Task: estimate the HSE06+D3 result for Ba3InS4Cl (space group I4/mcm).
Answer: theoretical band-gap energy 3.84 eV

Experiment gives BiTlS2 (R-3m) a band gap of 0.4 eV.
Q: What does evGW0 give for BiTlS2 (space group R-3m, rhombohedral) (r2SCAN+rVV10 optimized structure)?
A: The theoretical band-gap energy is 0.97 eV.

Task: estimate the GGA-PBEsol result for Ti4CdCu3O12 (space group Im-3, cubic).
Answer: theoretical band-gap energy 0.38 eV

Experiment gives RuP4 (P-1) a band gap of 0.64 eV (h, triclinic, powder, 400 to 550 K, thermal gap, twice the resistivity activation energy, resistivity vs temperature).
Task: estimate the B3LYP result for triclinic RuP4.
Answer: theoretical band-gap energy 2.34 eV

As measured, Ga2HgS4 (I-4) has a band gap of 2.79 eV (300 K, data interpreted as indirect gap, unpolarized, optical measurements).
Task: estimate the BEEF-vdW result for defect chalcopyrite Ga2HgS4 (space group I-4, tetragonal).
Answer: theoretical band-gap energy 1.59 eV

Task: estimate the revPBE result for GaCl3 (space group C2/m, monoclinic) (remark: it relaxed far from the starting structure).
Answer: theoretical band-gap energy 4.39 eV

In experiments on YN (Fm-3m), the band gap is 1.5 eV.
Q: What does HISS give for rock-salt YN (space group Fm-3m) (on the r2SCAN structure)?
A: The theoretical band-gap energy is 1.63 eV.

When Tl2Te3 (C2/c) is measured, the band gap is 0.68 eV.
Task: estimate the B3LYP result for Tl2Te3 (space group Cc, monoclinic) (remark: it relaxed far from the starting structure).
Answer: theoretical band-gap energy 1.72 eV

Measurements on Tl3AsSe3 (R3m) find a band gap of 1.3 eV.
Task: estimate the r²SCAN0 result for Tl3AsSe3 (space group R3m, rhombohedral).
Answer: theoretical band-gap energy 2.14 eV

Q: What does r²SCAN0 give for NbCuK2S4 (space group Fddd, orthorhombic) (r2SCAN+rVV10 optimized structure)?
A: The theoretical band-gap energy is 3.89 eV.

In experiments on Zn2Te3O8 (C2/c), the band gap is 3.75 eV (single crystal, optical absorption).
Task: estimate the HSEsol result for zincospiroffite (Zn2Te3O8).
Answer: theoretical band-gap energy 4.80 eV

Task: estimate the HSE06 hybrid DFT result for BiVO8Se2 (space group P2_1/c, monoclinic) (r2SCAN-optimized structure) (remark: it relaxed far from the starting structure).
Answer: theoretical band-gap energy 3.47 eV

In the lab, Ga2CoO4 (spinel, Fd-3m) shows an optical gap of 3.55 eV (single crystal, ellipsometry).
Q: What does revPBE give for Ga2CoO4 (space group Imma, orthorhombic)?
A: The theoretical band-gap energy is 0.00 eV.

In the lab, InYBa2Te5 (Cmc21) shows a band gap of 1.36 eV (powder, diffuse reflectance).
Task: estimate the r²SCANh result for InYBa2Te5 (space group Cmc2_1, orthorhombic).
Answer: theoretical band-gap energy 1.60 eV

In the lab, Sn2ZnSr2OS6 (P-421m) shows a band gap of 3.52 eV (tetragonal).
Q: What does HSE06 hybrid DFT give for Sn2ZnSr2OS6 (space group P-42_1m, tetragonal) (r2SCAN-optimized structure)?
A: The theoretical band-gap energy is 3.12 eV.

In experiments on WAg2O4 (Fd-3m), the band gap is 3.21 eV (powder, diffuse reflectance).
Task: estimate the an optimally tuned hybrid with spin-orbit coupling result for gamma-WAg2O4 (r2SCAN-optimized structure).
Answer: theoretical band-gap energy 4.70 eV

Task: estimate the HSE06 hybrid DFT result for ScF3 (space group Pm-3m, cubic).
Answer: theoretical band-gap energy 8.79 eV

In experiments on PdSe2 (Pbca), the band gap is 0.4 eV (powder, resistivity).
Q: What does DD-r²SCANH with spin-orbit coupling give for orthorhombic PdSe2 (r2SCAN-optimized structure)?
A: The theoretical band-gap energy is 0.77 eV.

When Cs2HgSe2 (Pbam) is measured, the optical gap is 3.0 eV (at an unstated temperature, by diffuse reflectance, on a powder).
Task: estimate the B3LYP result for Cs2HgSe2 (space group Pbam).
Answer: theoretical band-gap energy 2.97 eV

Task: estimate the r²SCAN0 result for pyrochlore Ta2Sn2O7.
Answer: theoretical band-gap energy 3.18 eV

Task: estimate the PBE0 result for SmAlO3 (space group Pnma) (remark: 4f levels left out).
Answer: theoretical band-gap energy 7.11 eV

When MnHoO3 (P63cm) is measured, the optical gap is 1.35 eV (powder, absorption edge).
Task: estimate the revPBE result for hexagonal MnHoO3 (space group P6_3cm, hexagonal) (remark: 4f levels left out).
Answer: theoretical band-gap energy 0.60 eV

As measured, B4C (R-3m) has a band gap of 2.09 eV (optical measurements).
Q: What does an optimally tuned hybrid give for B4C (space group Cm) (on the r2SCAN structure)?
A: The theoretical band-gap energy is 4.09 eV.

When Si3N4 (Fd-3m) is measured, the band gap is 4.8 eV (cubic spinel, powder, soft X-ray absorption and emission spectroscopy).
Q: What does G0W0@HSE06 give for γ-Si3N4 (space group Fd-3m) (on the r2SCAN structure)?
A: The theoretical band-gap energy is 5.75 eV.